The Ge_P defect in rhombohedral Ga2NP [No. 160] (1 out of 7) was studied in DFT (PBE) (remark: doubtful: it includes the strain energy of another functional's geometry), where its substitutional energy equals 1.8 eV.
Within TPSS, rhombohedral C5NbTa2Ti2 [No. 160] is found to have a DOS near E_F (about ±0.4 eV) of 0.305 states/eV per atom.
The (111) surface of alpha-elemental iron (thickness t = 5.6 Å) was studied in DFT-LDA, where its calculated band gap equals 0.0 eV. As measured, bulk Fe (Im-3m) has a band gap of 0 eV (a metal, no gap).
Within revPBE, the (001) surface of W2MoSi6 [C222] (19.8 Å film) is found to have a work function φ of 4.1 eV.
B2 ruthenium monosilicide was studied in PBE+SOC (remark: doubtful), where its DOS near E_F (about ±0.4 eV) equals 0.152 states/eV per atom.
The Cd_Mg defect in tetragonal Lu2MgS4 [No. 141] (1 out of 4) was studied in RPBE, where its substitutional energy equals 1.5 eV.
CuInAl [F-43m] was studied in PET-OMAD-S (machine-learned potential), where its volume equals 18 Å3/atom.
Within DFT (PBEsol), triclinic Br5Cs4HfI7Zr [No. 1] is found to have a formation enthalpy of -1.6 eV/atom.
Within r2SCAN+D3(BJ), the neutral v_Al defect (6-fold site) in cubic AgAl5S8 [No. 216] (28-atom supercell, elemental reference states) (remark: doubtful: it includes the strain energy of another functional's geometry) is found to have a formation energy of 5.8 eV.
Within r2SCAN+rVV10, V substituting for W in SrWO4 [I41/amd] (12.5% V) is found to have a net spin magnetization integrated over the cell of 1 μB and a maximum atom-resolved spin moment of 0.229 μB.
Within DFT (PBE), the (11-20) surface of InAlN2 [P3m1] (9.9 Å film) (remark: doubtful: it includes the strain energy of another functional's geometry) is found to have a γ_surf of 1.3 J/m².
Within DFT (PBEsol), the Si_Ga defect (site 2 of 2) in monoclinic Ga2InN6Sc3 [No. 8] (1 out of 4) is found to have a substitutional energy of -0.3 eV.